Calculated properties

β-cuprous bromide in P6₃mc | GGA-PBE | shear modulus (Hill average): 11.75 GPa | Young's modulus (Hill average): 32.28 GPa | elastic constant C11: 58.15 GPa | elastic constant C12: 36.00 GPa | elastic constant C13: 31.43 GPa
SbB₅N₆ in P3m1 | MACE-MPA-0 (machine-learned potential) | shear modulus (Hill average): 115.6 GPa | Young's modulus (Hill average): 306.1 GPa | elastic constant C11: 620.6 GPa | elastic constant C12: 161.3 GPa | elastic constant C13: 137.2 GPa | elastic constant C33: 504.5 GPa
zinc-blende GaAs in F-43m | GFN1-xTB (tight binding) | shear modulus (Hill average): 29.83 GPa | Young's modulus (Hill average): 75.94 GPa | elastic constant C11: 83.80 GPa | elastic constant C12: 41.63 GPa | elastic constant C44: 37.64 GPa [lab value: shear modulus 46.6 GPa, Young's modulus 119 GPa (single crystal), C11 118.8 GPa (single crystal, 300 K), C12 53.8 GPa (zinc blende, 300 K), C44 59.2 GPa (cubic, single crystal)]
Zr₃Ag₄Ge₂ in P6̄2m | PET-OMat-S (machine-learned potential) | shear modulus (Hill average): 45.77 GPa | Young's modulus (Hill average): 121.1 GPa | elastic constant C11: 168.7 GPa | elastic constant C12: 64.93 GPa | elastic constant C13: 103.2 GPa | elastic constant C33: 145.2 GPa
ordered Cd₀.₈₇₅Hg₀.₁₂₅Te in Cm | SevenNet-0 (machine-learned potential) | shear modulus (Hill average): 9.98 GPa | Young's modulus (Hill average): 27.32 GPa
InC in Fm-3m, on the lattice of InN | PET-OMAD-S (machine-learned potential) | shear modulus (Hill average): 102.7 GPa | Young's modulus (Hill average): 262.1 GPa | elastic constant C11: 355.8 GPa | elastic constant C12: 115.8 GPa | elastic constant C44: 92.47 GPa | Poisson's ratio (Hill average): 0.277
Mg₆SeTe₅ in Cmmm | PET-MAD-S 1.6 (machine-learned potential) | shear modulus (Hill average): 31.28 GPa | Young's modulus (Hill average): 76.55 GPa | Poisson's ratio (Hill average): 0.224 | longitudinal speed of sound in a polycrystal: 4.328 km/s | transverse speed of sound in a polycrystal: 2.582 km/s | elastic Debye temperature: 289.3 K
CuAu-I ordered InGaAs2 in P-4m2 | r2SCAN meta-GGA | shear modulus (Hill average): 36.16 GPa | Young's modulus (Hill average): 91.28 GPa | energy relative to the P3m1 structure: -19.52 meV/atom | Poisson's ratio (Hill average): 0.262 | Vickers hardness (empirical estimate): 5.460 GPa
Co₂PtPd in Cmmm | PET-OMat-S (machine-learned potential) | shear modulus (Hill average): 88.33 GPa | Young's modulus (Hill average): 222.4 GPa | Poisson's ratio (Hill average): 0.259 | longitudinal speed of sound in a polycrystal: 4.564 km/s | transverse speed of sound in a polycrystal: 2.604 km/s | elastic Debye temperature: 363.1 K
TiTa₂NbC₄ in P2/m | PET-MAD-S 1.6 (machine-learned potential) | shear modulus (Hill average): 163.9 GPa | Young's modulus (Hill average): 401.9 GPa | Poisson's ratio (Hill average): 0.226 | longitudinal speed of sound in a polycrystal: 6.646 km/s | transverse speed of sound in a polycrystal: 3.954 km/s | elastic Debye temperature: 587.7 K
PdCuSn₈ in C222 | PET-OMat-S (machine-learned potential) | shear modulus (Hill average): 15.43 GPa | Young's modulus (Hill average): 41.70 GPa
ordered ZnSe₀.₅Te₀.₅ in P4̄m2 | PET-OMAD-S (machine-learned potential) | shear modulus (Hill average): 25.34 GPa | Young's modulus (Hill average): 65.92 GPa | elastic constant C11: 98.25 GPa | elastic constant C12: 24.34 GPa | elastic constant C13: 43.66 GPa | elastic constant C33: 76.49 GPa